DFT results

compound & symmetry & case & theory & remark & calculated band gap [eV] & experiment \\
\hline
inverse Heusler Mn$_2$CoAl & F$\bar{4}$3m & - & HSEsol & doubtful & 0.00 & - \\
Sr2CuWO6 & I4/m & +1.5% biaxial strain in the (100) plane & DFT-PBEsol & - & 0.00 & - \\
monoclinic SnCdSSe & P2/m & biaxial ε$_∥$ = -2.4%, (001) plane & DFT (LDA) & - & 0.00 & - \\
orthorhombic WMoCo & Imm2 & - & DFT (LDA) & - & 0.00 & - \\
PbZn7O8 & P3m1 & +3% biaxial strain in the (0001) plane & LAK & - & 1.53 & - \\
monoclinic C$_4$H$_5$N$_2$O$_3$P & P2$_1$/c & at 1 GPa & HSE06+D3(BJ) & - & 3.87 & - \\
hexagonal ReO$_3$ & P6/mmm & in the unit cell of WO$_3$ & r2SCAN+SOC & - & 0.00 & unstrained ReO3 (phase not stated): band gap = 0 eV (metallic, no gap) \\
trigonal SiSn & P3m1 & (0001) plane strained biaxially by -2.25%, remaining dimensions unchanged & B1WC & - & 1.12 & - \\
cubic Cs$_2$SiF$_6$ & Fm$\bar{3}$m & - & evGW@r2SCAN & - & 12.36 & - \\
AuNa2AsS4 & Pmn21 & - & DFT-HSE06 & - & 1.98 & - \\
monoclinic GeH$_3$BCl$_5$PSi & P2$_1$/m & at 1 GPa & HSE06+D3(BJ) & - & 3.77 & - \\
tetragonal Ba$_2$Mg$_4$GaSn$_3$ & P$\bar{4}$m2 & - & optB88-vdW & - & 0.00 & - \\
Ni5AlSe2 & I4/mmm & +2.25% biaxial strain in the (001) plane & vdW-DF-cx & - & 0.00 & - \\
rhombohedral perovskite KNbO$_3$ & - & biaxial ε$_∥$ = -4.5%, (11$\bar{2}$0) plane & DD-RSH-CAM & - & 4.57 & - \\
rhombohedral Ti$_5$Pt$_4$NiGe$_5$ & R3m & - & AM05 & - & 0.81 & - \\
PdAl2 & Fm-3m & -1.5% biaxial strain in the (110) plane, other dimensions held & optB88-vdW & - & 0.00 & - \\
rhombohedral MnB$_2$GeO$_6$ & R$\bar{3}$ & moments aligned ferromagnetically & HISS & - & 6.34 & - \\
orthorhombic AgPS & Pnma & strained +4.5% in shear between [010] and [100] & TM & - & 0.25 & - \\
Na2TeF6 & P312 & - & DFT-PBEsol & - & 3.73 & - \\
cubic Li$_4$HF$_3$ & Pm$\bar{3}$m & -1.5% [111] uniaxial strain & TPSSh & - & 8.40 & - \\
tetragonal Fe$_4$Pt & I4/m & uud state & DFT (LDA) & - & 0.00 & - \\
orthorhombic OsSn$_2$ & Fmmm & in the unit cell of FeSn$_2$ & BEEF-vdW & - & 0.00 & - \\
orthorhombic MgGeO$_3$ & Pnma & in the unit cell of MgSiO$_3$ & RS-DDH & - & 7.58 & unstrained MgGeO3 (Pbca): optical gap = 5.68 eV (polycrystal, 295 K, diffuse reflectance) \\
tetragonal BeCu$_2$GeS$_4$ & I$\bar{4}$ & (001) plane strained biaxially by -1.5%, remaining dimensions unchanged & DFT-HSE06 & - & 2.50 & - \\